Simulation summary

beta-quartz SiO₂
functional: PBEsol
ρ_calc: 2.400 g/cm3
average nearest-neighbor distance: 1.617 Å
unit-cell edge length a: 5.086 Å
cell parameter along the c axis: 5.566 Å
d_min(Si–any atom): 1.617 Å
experiment: density 2.533 g/cm³ (high quartz (hexagonal, called α in source), high-temperature form), a = 5.01, c = 5.446 Å (β-quartz)

ZrTi2CoSi4 (space group Pmm2)
functional: PBEsol
ρ_calc: 5.115 g/cm3
average nearest-neighbor distance: 2.444 Å
unit-cell edge length a: 3.674 Å
unit-cell edge length b: 6.871 Å
cell parameter along the c axis: 4.607 Å
average distance from the Co site to its 6 nearest neighbors: 2.349 Å

tetragonal Ru₂WTi (space group P4/mmm)
functional: PBEsol
ρ_calc: 12.58 g/cm3
average nearest-neighbor distance: 2.623 Å
unit-cell edge length a: 2.955 Å
cell parameter along the c axis: 6.558 Å
average distance from the W site to its 14 nearest neighbors: 2.870 Å

wurtzite HgTe (space group P63mc)
functional: PBE
ρ_calc: 7.349 g/cm3
average nearest-neighbor distance: 2.886 Å
unit-cell edge length a: 4.707 Å
cell parameter along the c axis: 7.728 Å
average distance from the Hg site to its 4 nearest neighbors: 2.888 Å
experiment: HgTe (zincblende, F-43m): density 8.12 g/cm³ (300 K)

ZrMo3Se5Te3 (space group P3m1)
functional: rev-vdW-DF2
ρ_calc: 6.972 g/cm3
average nearest-neighbor distance: 2.654 Å
unit-cell edge length a: 3.510 Å
cell parameter along the c axis: 25.83 Å
average distance from the Mo site to its 6 nearest neighbors: 2.664 Å

trigonal CO₂ (space group P3₁21), at a pressure of 4 GPa
functional: PBEsol
ρ_calc: 3.466 g/cm3
average nearest-neighbor distance: 1.389 Å
d_min(C–any atom): 1.389 Å
experiment: CO2 (solid, Pa-3) at ambient pressure: density 1.56 g/cm³ (solid)

cubic Al₂Rh (space group Fm3̄m)
functional: r2SCAN
ρ_calc: 5.268 g/cm3
average nearest-neighbor distance: 2.523 Å
unit-cell edge length a: 5.827 Å
average distance from the Rh site to its 8 nearest neighbors: 2.523 Å

tetragonal SnMgO₂ (space group P4mm)
functional: rev-vdW-DF2
ρ_calc: 4.048 g/cm3
average nearest-neighbor distance: 2.056 Å
unit-cell edge length a: 3.868 Å
cell parameter along the c axis: 4.798 Å
average distance from the Mg site to its 4 nearest neighbors: 2.000 Å

tetragonal Cd₇Si (space group P4/mmm), +0.5% axial strain in the [001] direction
functional: PBEsol
ρ_calc: 8.244 g/cm3
strain averaged over the two transverse directions: -0.151 %

Nb3TaO8 (space group Cmmm)
functional: r2SCAN
ρ_calc: 6.876 g/cm3
average nearest-neighbor distance: 1.997 Å
unit-cell edge length a: 6.859 Å
unit-cell edge length b: 6.969 Å
cell parameter along the c axis: 5.938 Å

monoclinic SnTiS₂Se₂ (space group Pm)
functional: PBE+D3(BJ)
ρ_calc: 4.827 g/cm3
average nearest-neighbor distance: 2.507 Å
unit-cell edge length a: 5.866 Å
unit-cell edge length b: 3.536 Å
cell parameter along the c axis: 6.446 Å
β angle of the conventional unit cell: 90.41 °

cubic Pb₃Eu (space group Pm3̄m)
functional: PBEsol
remark: not the ground state
ρ_calc: 11.26 g/cm3
average nearest-neighbor distance: 3.429 Å
unit-cell edge length a: 4.850 Å
average distance from the Eu site to its 12 nearest neighbors: 3.429 Å
experiment: a = 4.918 Å (diffraction)